Computed values

MACE-MPA-0 (machine-learned potential) predicts that Pt2CuIn4 (#166) has an energy of formation of -0.3 eV/atom.

r²SCAN predicts that AuCu (#164) (remark: doubtful) has a density of states within about 0.4 eV of the Fermi level of 0.306 states/eV per atom.

HSE06 gives the (110) surface of MgFeRhPt (F-43m) (4.3 Å film) a work function of 4.2 eV.

r2SCAN+SOC gives LaB2C (#166) a density of states within about 0.4 eV of the Fermi level of 0.277 states/eV per atom.

PET-OMAD-S (machine-learned potential) predicts that Ta3W5 (#155) has a bulk modulus of 258 GPa.

HSE06 gives a neutral Na vacancy (site 1 of 4) in Na4CoO4 (P-1) (36-atom cell, from the pure elements) (remark: not the ground state; doubtful: it includes the strain energy of another functional's geometry) a defect formation energy of 4.0 eV.

LDA gives IrRh6Co7 (P3m1) (remark: doubtful: it includes the strain energy of another functional's geometry) an energy of formation of 0.1 eV/atom.

PBEsol predicts that a (001) slab of Ca4YSe5 (#139) (14.6 Å thick) has a work function of 2.7 eV.

PBEsol predicts that the (10-10) surface of ScHf2N3 (P-3m1) (5.5 Å film) has a surface energy of 3.3 J/m2.

HSE06 predicts that a lead-on-tantalum substitution (Pb_Ta) in TaW7 (#123) (1 out of 4) has a density of states within about 0.4 eV of the Fermi level of 0.297 states/eV per atom.

r2SCAN+D3(BJ)+SOC gives a (100) slab of PbFCl-type YSF (14.9 Å thick) an electron affinity of 3.7 eV.

HSE06 predicts that Ta3WRu2 (#74) (remark: doubtful: it includes the strain energy of another functional's geometry) has an energy of formation of -0.5 eV/atom.

SevenNet-l3i5 (machine-learned potential) predicts that a chlorine-on-sulfur substitution (Cl_S) (site 5 of 6) in Mg3CdZn2S6 (#160) (1 out of 18) has a substitution energy of -0.2 eV.

HSE06+D3(BJ) predicts that NbTe3 (Cmcm) has a theoretical band gap of 0.0 eV.

r²SCAN gives an iron-on-indium substitution (Fe_In) in Pd3In (#221) (1 out of 8) a density of states within about 0.4 eV of the Fermi level of 0.704 states/eV per atom, a spin polarisation near the Fermi level of -4.04 %, a net spin moment of the cell of 4.71 μB and a largest spin moment on one atom of 3.625 μB.

GAM gives neutral arsenic on the molybdenum site (As_Mo) (site 1 of 2) in K2Mo3As3 (#187) (periodic cell with 32 atoms) a density of states within about 0.4 eV of the Fermi level of 0.526 states/eV per atom.

MACE-MPA-0 (machine-learned potential) gives ZrFeOs2B2 (#65) a volume of 12 Å³/atom.

rVV10 predicts that a neutral indium-site vacancy (V_In) (site 2 of 7) in In7GaSe7S (#6) (32-atom supercell, elemental reference states) has a defect formation energy of 2.4 eV.

r²SCAN predicts that a (001) slab of Sc4CoSb (#15) (12.6 Å thick) has a mean distance to the nearest neighbour of 2.611 Å, a distance between the film's outermost nuclei of 11.84 Å and a shortest distance between two atoms of 2.398 Å.

r2SCAN+D4 predicts that a phosphorus-on-tellurium substitution (P_Te) (site 2 of 2) in In4Te2SeS (#160) (1 out of 8) has a substitution energy of 1.3 eV.

r²SCAN gives a neutral antimony-site vacancy (V_Sb) (site 1 of 2) in Al8PAs5Sb2 (#8) (periodic cell with 48 atoms) a net spin moment of the cell of 1 μB and a largest spin moment on one atom of 0.144 μB.

HSE06 gives a tin-on-tantalum substitution (Sn_Ta) (3-fold site) in Ba5Ta4O15 (#164) (1 out of 4) a theoretical widest gap near the Fermi level of 2.833 eV, a theoretical gap between filled and empty levels of 0.000 eV, a net spin moment of the cell of 1 μB and a largest spin moment on one atom of 0.315 μB. In experiments on undoped Ba5Ta4O15 (P-3m1), the band gap is 3.98 eV (powder, UV-vis diffuse reflectance).

HSE06 predicts that a neutral antimony-site vacancy (V_Sb) in HfZrSbAs (#186) (32-atom supercell, elemental reference states) (remark: doubtful: it includes the strain energy of another functional's geometry) has a defect formation energy of 3.9 eV.

vdW-DF2 gives a neutral nitrogen-site vacancy (V_N) (site 2 of 4) in Hf3Zr5N8 (#2) (32-atom supercell, elemental reference states) (remark: doubtful: it includes the strain energy of another functional's geometry) a defect formation energy of 3.2 eV.